DFT results

[PET-OMat-S (machine-learned potential)] BaCeNCl3 (Ima2): energy of formation = -2.2 eV/atom
[MACE-MPA-0 (machine-learned potential)] Pd3Al7 (Im-3m): bulk modulus = 119 GPa
[SevenNet-l3i5 (machine-learned potential)] CoPdGe2Si2 (R-3m) (remark: without LO-TO splitting): top optical phonon = 269 cm-1
[r²SCAN] LiAlNb2O6 (Pmm2), under an applied pressure of 2 GPa: lattice constant a = 2.962 Å, lattice constant b = 9.578 Å, lattice constant c = 3.993 Å, density = 4.628 g/cm³, mean distance to the nearest neighbour = 1.847 Å, shortest distance from Li to its first shell of neighbours = 2.159 Å
[LDA] β-trisilicon tetranitride (P63/m), P63/m starting geometry: shear modulus (Hill average) = 120.4 GPa, Young's modulus (Hill average) = 310.6 GPa, elastic constant C11 = 416.7 GPa, elastic constant C12 = 195.6 GPa, elastic constant C13 = 110.6 GPa; vs lab value: shear modulus = 126 GPa (β, ceramic, isotropic polycrystal), Young's modulus = 300 GPa (ceramic, hot-pressed, fully dense), C11 = 433 GPa (single crystal, Brillouin scattering), C12 = 195 GPa (single crystal, Brillouin scattering), C13 = 127 GPa (single crystal, Brillouin scattering)
[PBE0] NaAgO (F-43m): computed band gap = 0.8 eV
[GGA-PBEsol] rock-salt RbH (Fm-3m), +1.5% biaxial strain in the (001) plane, other dimensions held: mean electron mass = 0.46 m_e
[GGA-PBE] InAlO3 (R3) (remark: doubtful: it includes the strain energy of another functional's geometry): energy of formation = -2.1 eV/atom
[HSE06@PBE] cubic aluminium arsenide, biaxially strained by -0.5% in the (001) plane: computed band gap = 2.1 eV; vs lab value: unstrained AlAs (F-43m): band gap = 2.16 eV (approximate)
[GGA-PBEsol] BaAg2O2 (I41/amd), (110)-plane biaxial strain: +1%, cell clamped out of plane (remark: doubtful: the differences between the cells may be largely numerical noise or rounding): mean electron mass = 0.94 m_e
[MACE-MPA-0 (machine-learned potential)] Nb8AsP7 (C2): energy of formation = -0.9 eV/atom
[revPBE] zirconium(IV) sulfide, freestanding sheet: computed band gap = 1.1 eV
[GGA-PBEsol] MgLiF3 (Pm-3m): energy of formation = -3.1 eV/atom
[GGA-PBEsol] NiCu (P63/mmc): mean Fermi velocity = 3.393 10⁵ m/s
[HSEsol] scandium oxysulphide (P63/mmc): computed band gap = 3.2 eV
[MACE-MPA-0 (machine-learned potential)] Mg2CdZnO4 (Pm): volume = 13 Å³/atom